Compound  Space group  Method  Bulk modulus [GPa]  experiment
intermetallic Co5Pt4  #139  r2SCAN meta-GGA  227  -
Heusler InAg2Sc  -  r2SCAN meta-GGA  96  -
CuPt-ordered In0.5Ga0.5As  -  r2SCAN+rVV10  65  -
tantalum copper silicide (TaCuSi)  #129  r2SCAN meta-GGA  208  -
lanthanum palladium selenide (LaPd3Se4)  #223  r2SCAN meta-GGA  92  -
lithium scandium oxide (LiSc3O)  #221  r2SCAN meta-GGA  79  -
intermetallic La8Mg  #139  DFT (PBEsol)  28  -
BaNd2MnO5  I4/mcm  r2SCAN+U  121  -
intermetallic OsZn5  #71  DFT (PBEsol)  153  -
calcium copper oxide (CaCuO2)  #63  r2SCAN+U  116  CaCuO2 (P4/mmm): bulk modulus 96 GPa
Li2NbVS4  Pmma  r2SCAN+rVV10  78  -
ordered NiSb0.5As0.5  #187  r2SCAN+rVV10  141  -
ZnGa2SiAs4  I-42m  r2SCAN meta-GGA  75  -
Pb3Cu8ZnO8  P2  r2SCAN+U  62  -
InSbTe4  #12  r2SCAN+rVV10  46  -
PaNbO5  Pnma  r2SCAN meta-GGA  190  -